formula	space group	system	method	remark	highest zone-center phonon [cm⁻¹]	measured
cubic perovskite CsCdCl3	-	(001) in-plane biaxial strain of +1.5%	SevenNet-0+D3(BJ) (machine-learned potential)	without LO-TO splitting	221	-
Al8P4As3Sb	P3m1	-	PBEsol	without LO-TO splitting	454	-
AgGaCl3Br	P1	-	r2SCAN	without LO-TO splitting	360	-
CoW	Pm-3m	-	PBEsol	not the ground state; without LO-TO splitting	135	-
wurtzite CdS	-	-0.75% strain applied along the [1-100] axis	PBEsol	without LO-TO splitting	298	CdS (F-43m): highest zone-centre phonon = 246 cm⁻¹ (film, 4.1 nm, 100 K, in situ resonant Raman)
Cs4Sn3PbSb4	P3m1	(10-10) in-plane biaxial strain of -2.4%	r2SCAN	without LO-TO splitting	162	-
YScAu2Ge2	P3m1	-	MACE-MPA-0 (machine-learned potential)	without LO-TO splitting	199	-
LuO3	Cmcm	(001) in-plane biaxial strain of +2%, no out-of-plane cell relaxation	PBEsol	without LO-TO splitting	1164	-
Pb3ZnS2Se2	R3m	-	LDA	without LO-TO splitting	236	-
K3RbBeAs2	R3m	-	SevenNet-l3i5+D3(BJ) (machine-learned potential)	without LO-TO splitting	839	-
SiC	C2/m	-3.6% strain applied along the [100] axis	HSE06	without LO-TO splitting	1056	unstrained SiC (3-layer polytype, F-43m): highest zone-centre phonon = 795 cm⁻¹ (Raman)
RhCoP	F-43m	-	PBEsol	without LO-TO splitting	374	-
Ti4BN3	Pm-3m	-	PET-MAD-S 1.6 (machine-learned potential)	without LO-TO splitting	674	-
MgPbSeS	I41md	-	PET-MAD-S 1.6 (machine-learned potential)	without LO-TO splitting	286	-
V2MoAu	P4/mmm	lattice parameters set to Ti2MoAu values	r2SCAN	without LO-TO splitting	252	-
In2GaP2Sb	P3m1	-	HSE06	without LO-TO splitting	332	-